When Mn4Ni4BiSb3 (space group P-43m) is calculated with DFT (r2SCAN) (remark: without LO-TO splitting), the ω_max(Γ) is 233 cm⁻¹.
When ordered NaAlS1.5Se0.5 (space group No. 5) is calculated with MACE-MPA-0+D3(BJ) (machine-learned potential), the E_f is -1.24 eV atom⁻¹.
In experiments on unstrained SnS2 (P-3m1), the highest zone-centre phonon is 339 cm⁻¹ (single crystal, room-temperature far-infrared reflectivity). We ran r2SCAN+D3(BJ) on 2H-SnS2 (space group P-3m1) (-3% biaxial strain in the (0001) plane) (remark: without LO-TO splitting) and found that its ω_max(Γ) is 370 cm⁻¹.
When ZnInGaSe4 (space group No. 82) is calculated with DFT (r2SCAN), the average ε∞ is 6.811 and the static refractive index n(0) averaged over directions is 2.610.
When Ba2MgS2I2 (space group I4/mmm) is calculated with BLYP+D3(BJ), the average volume per atom is 31.6 Å3/atom.
When hexagonal tungsten carbide (+4.5% shear strain between [0001] and [11-20]) is calculated with DFT (r2SCAN), the average nearest-neighbor distance ⟨dNN⟩ is 2.159 angstrom, the shortest W nearest-neighbour distance is 2.159 angstrom and the maximum first-shell bond length around tungsten is 2.243 angstrom.
We ran PET-MAD-S 1.6 (machine-learned potential) on Li2ScYSe4 (space group No. 10) and found that its Voigt–Reuss–Hill shear modulus is 29.12 GPa, its Hill-averaged Young's modulus is 71.34 GPa, its ν_VRH is 0.225, its aggregate compressional wave velocity VP is 4.316 km s⁻¹, its isotropic aggregate VS is 2.571 km s⁻¹ and its θD^el is 303.1 K.
When ScNi2Si2 (space group No. 139) is calculated with HISS, the density of electronic states g(E) within roughly 0.2 eV on either side of the Fermi level is 0.419 states/eV per atom.